How well do first-principles methods describe Bi3Ni18AsS16 (I4/mmm)?

Volume
- lab: 15.00 Å³/atom (diffraction)
- calculated, r²SCAN: 14.75 Å³/atom

Density
- lab: 6.52 g/cm³ (arsenohauchecornite, tetragonal, calculated from X-ray cell)
- lab: 6.35 g/cm³ (arsenohauchecornite, tetragonal, directly measured, natural mineral)
- calculated, r²SCAN: 6.73 g/cm³